Simulation summary

[DFT-PBEsol] CaAs2 (space group P2_1/m) (remark: doubtful: differences from other cells or methods may come from unequal k-meshes, smearings or other settings): lowest zone-center optical phonon frequency (negative if imaginary) = 70.51 cm-1
[DFT-PBEsol] Zr2Nb2Zn (space group I4/mmm): ρ(300 K) = 41 micro-ohm cm
[optB88-vdW] TaNb2RuN4 (space group Pmm2): average volume per atom = 11 Å³/atom
[DFT (r2SCAN)] In3Ga2AsP4 (space group R3m): ρ_calc = 4.713 g/cm³, mean nearest-neighbour (NN) spacing = 2.464 Å, unit cell dimension a = 4.074 Å, cell parameter along the c axis = 50.20 Å, mean P-site bond distance (CN = 4) = 2.494 Å
[hybrid DFT (HSE06)] AlGaN2 (space group P-4m2): calculated smallest direct gap = 4.077 eV
[DFT-PBEsol] niobium mononitride (space group Pm-3m): density of states N(E) averaged over approximately E_F ± 0.4 eV = 0.709 states/eV per atom
[DFT-PBEsol] LiBSiO4 (space group I-4): enthalpy of formation = -2.7 eV atom⁻¹
[rMS-RPBEl] Ti2Ga (space group P6_3/mmc): average volume per atom = 16 Å³/atom [experimental value: volume 16.15 Å³/atom (diffraction)]
[DFT (r2SCAN)] WV4C5 (space group P-6m2): density of states N(E) averaged over approximately E_F ± 0.2 eV = 0.883 states/eV per atom
[PET-OMat-S (machine-learned potential)] ZrHfNbN3 (space group P3m1), ε_biax = -1.5% in the (0001) plane: lowest zone-center optical phonon frequency (negative if imaginary) = 112.3 cm-1
[r2SCAN+D3(BJ)] SrBiAsO6 (space group P312): average volume per atom = 14 Å³/atom
[DFT-PBEsol] La4Pt3O8 (space group I4/mmm): average volume per atom = 15 Å³/atom
[DFT-PBEsol] KLa2TaS4O2 (space group P-1): conduction-band effective mass = 0.64 m_0
[DFT (r2SCAN)] ScNbSe4 (space group C2/m): average volume per atom = 28 Å³/atom
[SevenNet-l3i5 (machine-learned potential)] MgHgZnCdTe4 (space group Cm), -1% biaxial strain in the (010) plane: average volume per atom = 34 Å³/atom
[SCAN+rVV10] MnRu4Ga3 (space group R-3m) (remark: not the ground state; doubtful: it includes the strain energy of another functional's geometry): enthalpy of formation = -0.3 eV atom⁻¹
[DFT (r2SCAN)] LaRuRhAs2 (space group I-4m2): density of states N(E) averaged over approximately E_F ± 0.2 eV = 0.467 states/eV per atom, intraband plasma frequency ω_p (isotropic average) = 3.557 eV, intraband plasma energy for polarisation parallel to the basal plane = 3.400 eV, intraband plasma frequency ω_p (E ∥ c) = 3.851 eV, ⟨ρλ⟩ (orientational average) = 20.49 10⁻¹⁶ Ω m², basal-plane resistivity scaling figure of merit (ρ_0λ) = 22.59 10⁻¹⁶ Ω m²
[DFT (r2SCAN)] BaPtCu (space group P-6m2): basal-plane resistivity scaling figure of merit (ρ_0λ) = 15.08 10⁻¹⁶ Ω m², (ρλ)_c = 55.72 10⁻¹⁶ Ω m²
[ωB97X] BaLaNO (space group R3m), ε_biax = +1% in the (10-10) plane: average volume per atom = 21 Å³/atom
[DFT (r2SCAN)] MgCd3S3Se (space group P3m1), at 2 GPa: lowest zone-center optical phonon frequency (negative if imaginary) = 30.30 cm-1
[r2SCAN0] cinnabar mercuric telluride, sheared by +3.6% between the [11-20] and [0001] axes: calculated electronic band gap = 2.1 eV [experimental value: unstrained HgTe (zincblende, F-43m): band gap 0.0 eV (298 K, zero-gap, direct)]
[SevenNet-l3i5 (machine-learned potential)] LaY2Al9 (space group R-3m): G_VRH = 20.33 GPa, modulus of elasticity (Hill average) = 55.71 GPa, elastic constant C11 = 96.88 GPa, elastic constant C12 = 61.33 GPa, elastic constant C13 = 53.95 GPa, elastic constant C33 = 111.1 GPa
[DFT (r2SCAN)] scheelite-type lead(II) tungstate (space group I4_1/a), initial space group I41/a: enthalpy of formation = -2.1 eV atom⁻¹ [experimental value: formation enthalpy -1121 kJ/mol (298 K, Kubaschewski's thermochemical tables)]
[DFT-PBEsol] Hg3S2Se (space group C2/c): calculated electronic band gap = 0.9 eV
[DFT-PBEsol] Pb5ZnSe2Te4 (space group P3m1): conduction-band effective mass = 0.43 m_0
[r2SCAN+D3(BJ)-ATM] InGaB2N4 (space group Amm2), +3.6% uniaxial strain along [010]: average volume per atom = 9 Å³/atom
[DFT (LDA)] In2BAlSb4 (space group Pm): density of states N(E) averaged over approximately E_F ± 0.2 eV = 0.084 states/eV per atom
[DFT (LDA)] CrSi2-type tantalum digermanide, at 5 GPa: average volume per atom = 15 Å³/atom [experimental value: TaGe2 (P6222) at ambient pressure: volume 15.79 Å³/atom (diffraction)]
[DFT-PBEsol] BaCa2SeO6 (space group R-3), ε_biax = +2% in the (0001) plane: ε(0) = 15
[MS-PBEl] YCuS2 (space group Cm): average volume per atom = 20 Å³/atom [experimental value: YCuS2 (Pnma): volume 21.06 Å³/atom (diffraction)]
[DFT-PBEsol] rock-salt lead sulphide: average volume per atom = 26 Å³/atom [experimental value: volume 25.86 Å³/atom (120 K, diffraction)]
[r2SCAN+D4] InGa5Sb6 (space group P-4m2): calculated smallest direct gap = 0.262 eV